Q: What does r2SCAN give for KAgSnF$_6$ [P312, trigonal]?
A: The calculated lowest direct bandgap is 2.999 eV.

Task: estimate the LDA result for Ba$_2$ZrPbO$_6$ [Fm-3m, cubic].
Answer: formation energy per atom -2.9 eV atom⁻¹

Task: estimate the PBEsol result for BaMg$_3$O$_4$ [Pm-3m, cubic] (remark: doubtful: two programs disagree under PBEsol).
Answer: highest Γ-point phonon frequency of the simulation cell 556.1 1/cm

Q: What does N12 give for rock-salt tantalum carbide (under biaxial strain of +1.6% in the (110) plane)?
A: The average DOS within approximately ±0.2 eV of the Fermi level is 0.312 states/eV per atom, the avg. Fermi velocity v$_F$ is 9.448 10⁵ m/s, the direction-averaged Drude plasma frequency is 8.242 eV, the direction-averaged resistivity scaling figure of merit (ρ$_{0λ}$) is 7.003 10⁻¹⁶ Ω m² and the average in-plane stress (σ$_{xx}$ + σ$_{yy}$)/2 (tensile > 0) is 10.95 GPa.
In experiments on unstrained TaC (Fm-3m), the plasma energy is 7.9 eV (fit to optical phase data).

Task: estimate the HSE06 result for L12 TiPd3 [Pm-3m] (+2% biaxial strain in the (001) plane, other dimensions held).
Answer: average DOS within approximately ±0.2 eV of the Fermi level 0.331 states/eV per atom, avg. Fermi velocity v$_F$ 2.990 10⁵ m/s, elastic strain energy 15.10 meV/atom and average in-plane stress (σ$_{xx}$ + σ$_{yy}$)/2 (tensile > 0) 7.817 GPa

Q: What does HSE06+D3(BJ) give for AsFCl2 [Cm] (remark: doubtful: it relaxed to a cell whose proportions differ from the given one's by over 8%)?
A: The formation energy per atom is -1.2 eV atom⁻¹.

Q: What does PET-OMat-S (machine-learned potential) give for NbNi$_6$Sn [P4/mmm, tetragonal]?
A: The V/N is 13 Å³/atom.

Task: estimate the BEEF-vdW result for Cr$_2$W [Fmmm, orthorhombic].
Answer: calculated electronic band gap 0.0 eV

Task: estimate the GFN1-xTB (tight binding) result for GeBi2Te4 [R-3m].
Answer: lowest optical phonon frequency at Γ (imaginary shown as negative) -149.6 1/cm

Q: What does r2SCAN give for LiTaIrAl [F-43m, cubic] (under biaxial strain of +4.5% in the (001) plane)?
A: The D$_{calc}$ is 11.21 g cm⁻³, the avg. NN distance r$_{NN}$ is 2.700 Å, the shortest Al–X distance (X in the first shell) is 2.700 Å, the maximum distance from Al to its first-shell neighbors is 2.700 Å and the lattice strain Δd/d$_0$ of the (001) planes is -4.004 %.

Task: estimate the AK13 result for AlBN2 [Cm] (+1% biaxial strain in the (100) plane, other dimensions held).
Answer: calculated electronic band gap 3.9 eV

Q: What does PBEsol give for Y2O2Te [I4/mmm]?
A: The elastic tensor component C$_{33}$ is 132.4 GPa, the elastic tensor component C$_{44}$ is 24.75 GPa, the Poisson's ratio (Voigt–Reuss–Hill average) is 0.282, the polycrystalline longitudinal sound velocity is 4.912 km s⁻¹, the shear sound speed (polycrystalline) is 2.708 km s⁻¹ and the elastic Debye temperature θ$_D$ is 339.1 K.